Compound; Space group; Case; Method; Remark; Result; expt.
CdO (cadmium monoxide); Pm3̄m; external pressure of 12 GPa; LDA; -; "density of states within about 0.2 eV of the Fermi energy 0.196 states/eV per atom; average electron speed at the Fermi level 1.721 10⁵ m/s"; -
CaNi₂As₂; P4/nmm; -3% biaxial strain parallel to (001); PBEsol; -; calculated bandgap 0.00 eV; unstrained CaNi2As2 (I4/mmm): band gap 0 eV (a metal, no gap)
IrCo₄Ni₃; P3m1; -; PBEsol; -; lowest q = 0 optical phonon frequency ν_opt (minus sign if imaginary) 51.48 cm^-1; -
YCl3; Pmmn; -; HSE06; -; calculated lowest direct bandgap 5.341 eV; -
BaPd₂S₄; P2₁/m; -0.8% biaxial strain parallel to (001); r2SCAN; -; electron effective mass 0.85 m₀; -
Pt3Se4Te2; Cm; at 6 GPa; rMS-RPBEl; -; density of states within about 0.2 eV of the Fermi energy 0.314 states/eV per atom; -
Ti4Pd4Cu4Ga2AlIn; I-42m; on the lattice of Zr4Pd4Cu4Ga2AlIn; SOGGA11; -; density of states within about 0.4 eV of the Fermi energy 0.580 states/eV per atom; -
Bi₃SbSTe₅; R3m; -; vdW-DF; doubtful: it includes the strain energy of another functional's geometry; enthalpy of formation -0.18 eV per atom; -
Cr3S4; R-3; at 4 GPa; SevenNet-0 (machine-learned potential); -; atomic volume 16.4 Å^3/atom; Cr3S4 (C2/m) at ambient pressure: volume 15.71 Å³/atom (diffraction)
Y₅LiIn₄; P4/mmm; external pressure of 4 GPa; PBEsol; -; calculated bandgap 0.00 eV; -
K₄WO₅; I4; -; r2SCAN; -; calculated lowest direct bandgap 3.964 eV; -
SnGe₃O₆; R3; -; optPBE-vdW; -; directionally averaged hole effective mass (harmonic mean) 1.219 m₀; -
Ag₂Al₂SeS₃; C2; -; PBEsol; -; enthalpy of formation -0.71 eV per atom; -
SiO₂ (silicon(IV) oxide); P6₂22; +1.2% strain applied along the [0001] axis; M05-2X; -; calculated bandgap 10.69 eV; unstrained SiO2 (phase not stated): band gap 9.0 eV (300 K)
SrAu₂Ga₂; P4/nmm; external pressure of 1 GPa; MS-PBEl; -; density of states within about 0.2 eV of the Fermi energy 0.422 states/eV per atom; -
V₂MoS₂Se₄; P3m1; -; r2SCAN; -; maximum site-projected spin moment 1.102 μ_B; -